Calculated properties

Crystal  Space group  Case  experiment  Method  Remark  Atomic volume [Å³ per atom]
bcc Au  -  -  Au (Fm-3m): volume 16.88 Å³/atom (293 K, diffraction)  rVV10  -  18.5
orthorhombic LaGaO₃  Pnma  -  volume 11.74 Å³/atom (diffraction)  PET-OMat-S (machine-learned potential)  -  12.3
SrBaZr₂O₆ (strontium barium zirconium oxide)  P4/mmm  -  -  PBE  doubtful  14.8
Mn₆IrNiN₂ (manganese iridium nickel nitride)  P4/mmm  -  -  PBE  -  10.5
Tl₂In₂IClBr₂  P4mm  -  -  r2SCAN  -  33.3
WRu  P4/mmm  -  -  r2SCAN  -  14.6
ZrTiSi₂ (zirconium titanium silicide)  Pmm2  at a pressure of 10 GPa  -  MACE-MPA-0 (machine-learned potential)  doubtful: it relaxed to a cell whose proportions differ from the given one's by over 8%  14.8
Cu₃PAs  Pmm2  -  -  PBEsol  -  15.9
SiO₂  Ima2  uniaxial strain ε = -0.75% along [100]  unstrained SiO2 (P3221): volume 12.58 Å³/atom (298 K, diffraction)  non-SCC DFTB (tight binding)  -  16.8
fcc Fe  -  -  volume 11.58 Å³/atom (diffraction)  r2SCAN  not the ground state; doubtful  12.3
Hf2SiN4  R3m  -  -  PBEsol  -  11.4
Sc2ReO5  P4/n  -  -  MACE-MPA-0 (machine-learned potential)  -  11.5
Cu  -  -  volume 11.81 Å³/atom (diffraction)  AM05  -  11.2
K2PdCl4  P4/mmm  -  volume 28.77 Å³/atom (diffraction)  PBE  -  30.9
ZrO₂ (zirconium oxide)  P4₂/nmc  -  volume 11.13 Å³/atom (diffraction)  PBEsol  -  11.1
Te₃O₄  Pmmm  at a pressure of 2 GPa  -  PBE+D3(BJ)  -  20.6